## ordered In$_{0.2}$Al$_{0.8}$Sb$_{0.8}$P$_{0.2}$ [Cm]
DFT-PBEsol results
remark: doubtful
static dielectric constant: 14

## intermetallic ZrPdSn [P6$_3$/mmc]
DFT-PBEsol results
volume: 19 Å³/atom
experiment: ZrPdSn (F-43m): volume 21.05 Å³/atom (diffraction)

## HgBeGeSe$_4$ [I-4]
DFT-PBEsol results
computed band gap: 0.8 eV

## intermetallic Mg$_3$NiSc$_4$ [Im-3m]
DFT-r2SCAN results
density of states within about 0.4 eV of the Fermi level: 0.816 states/eV per atom